Simulation summary

Zr₆WRe₂ in Cmcm, orthorhombic, (010) face / r²SCAN / electron work function: 2.75 eV
Hg3V2O6 in P21/c, (100) surface / r²SCAN / specific surface energy: 0.33 J m-2
Cs4Te3SeS2 in Pm / r2SCAN+rVV10 / modulus of elasticity in shear: 10 GPa / Young's modulus: 24 GPa
ScNbB4 in P6/mmm, (10-12) surface / r²SCAN / electron work function: 4.09 eV
Bi₂O₂Se in I4/mmm, tetragonal / r²SCAN / formation energy from the elements: -1.05 eV per atom; vs lab value: formation enthalpy -438 kJ/mol (give or take 0.035, at 298 K, from decomposition pressures)
YZr₃Rh₃PtSb₄ in R3m, rhombohedral / r²SCAN / B0: 136 GPa
BaCu₁₄O₈ in P3₁21, trigonal / r2SCANh / formation energy from the elements: -0.71 eV per atom
NiAs-type NiTe in P63/mmc / r²SCAN (remark: the magnetic order is undecided) / max. atomic moment: 0.46 μB / magnetisation μ0M: 0.00 T / abs(P(EF)): 0.00 % / energy gain of the FM state over the most stable alternative spin configuration: -2 meV per magnetic atom
Nb₆PtAl in Pm-3, cubic / r²SCAN / formation energy from the elements: -0.36 eV per atom
CrN₂H₂ in P6₃/mmc, hexagonal / r2SCAN+rVV10 / formation energy from the elements: -0.43 eV per atom
KBa2AlTe4 in Pnma / HSE / calculated minimum vertical gap between the valence and conduction bands: 3.00 eV
Ca₄LaN₃ in R-3m, rhombohedral / vdW-DF-cx / calculated bandgap: 0.00 eV
Be₃SiP₂S₂ in P-4m2, tetragonal / r2SCANh / formation energy from the elements: -0.83 eV per atom
LiSiB in P6₃mc, hexagonal / r²SCAN / average volume per atom: 10.3 Å^3/atom
half-Heusler TaIrSn / DD-r2SCANH with spin-orbit coupling / calculated bandgap: 1.38 eV; vs lab value: optical gap 2.4 eV (diffuse reflectance)
FeNi₂B₃ in Cmcm, orthorhombic / r²SCAN / mass per unit volume: 7.19 g/cc / energy relative to competing phases: 4 meV/atom / cohesive energy: 5.68 eV per atom / D(EF): 0.30 per eV per atom